compound & space group & case & theory & remark & result & experiment \\
\hline
karelianite (divanadium trioxide) & - & - & SevenNet-l3i5 (machine-learned potential) & doubtful: it relaxed to a cell whose proportions differ from the given one's by over 8% & cell volume per atom 11 Å³ per atom & volume = 9.88 Å³/atom (diffraction) \\
Sc2Ge2Se3S2 & P-3m1 & - & SCAN & - & electron effective mass 0.34 mₑ & - \\
lithium bromide & I4/mmm & sulfur incorporated on the bromine sublattice (S_Br), (001)-oriented, in-plane biaxial strain of +2%, 1 of 16 sites doped & MACE-MPA-0 (machine-learned potential) & - & substitution energy E_sub 2.1 eV & - \\
SnPtSe4 & P2/m & 2D slab, 4L & LDA & - & VBM depth below vacuum 5.3 eV & - \\
scheelite-type lead molybdenum oxide & - & (001) surface plane, film thickness 9.0 Å & HSE06@PBE & - & VBM depth below vacuum 7.6 eV & - \\
TiW4 & Fmmm & - & PBEsol & - & theoretical band gap Eg 0.0 eV & - \\
In2GaN3 & Imm2 & neutral hydrogen at an interstitial site (H_i), 30-site supercell, all Δμ = 0 relative to the elemental phases & PBEsol & - & E_f 0.7 eV & - \\
CsRbPbSnCl6 & P2/m & - & PBEsol & doubtful: the cell and its end members may not have kept one structure & ΔE_mix vs. P4/m Cs2PbSnCl6 and P4/m Rb2PbSnCl6 1.437 meV atom⁻¹ & - \\